Simulation summary

AgNiF3 in Cmcm, #63 / r²SCAN / formation energy from the elements -1.83 eV atom⁻¹
TmIr2B2 in Fddd, #70 / PBE / K0 200 GPa
MnFeCl4 in R-3m, #166 / r2SCAN+U+rVV10 / calculated energy band gap 2.63 eV
cupric sulfate in Cmcm, #63 / r²SCAN / site magnetic moment (max.) 0.72 μB / saturation magnetisation μ_0M_s 0.00 T / energy by which FM order is favored over the best competing order -13 meV per magnetic atom [experiment: CuSO4 (Pnma): ordered moment = 0.83 μB (for Cu, 4.2 K)]
Sc2Mg3Zn7 in P-3m1 / r²SCAN / net spin moment 0.00 μ_B/atom
NaAgTe in P6_3/mmc, #194 / HSE06 / calculated energy band gap 1.07 eV
K2Li2GeS4 in P2/c, #13 / HSE06 / calculated direct gap Eg^dir 4.03 eV / density 2.34 g/cm^3
Mn2RhGe in P4/mmm, #123 / r²SCAN / net spin moment 0.00 μ_B/atom
Ba2RhO4 in I4/mmm, #139 / r²SCAN (remark: the magnetic order is undecided) / site magnetic moment (max.) 0.59 μB / saturation magnetisation μ_0M_s 0.12 T / absolute spin polarisation at the Fermi level 85 % / energy by which FM order is favored over the best competing order 0.0 meV per magnetic atom
RbZn4As3 in P4/mmm / r²SCAN / K0 38 GPa
MnTc2O8 in C2/c, #15 / r²SCAN / density 3.73 g/cm^3 / formation energy with respect to competing phases 6 meV per atom / cohesive energy of the solid 5.13 eV atom⁻¹
NiAs-type zirconium monotelluride / r2SCAN+D4 / average volume per atom 23.9 A^3/atom [experiment: volume = 22.49 Å³/atom (diffraction)]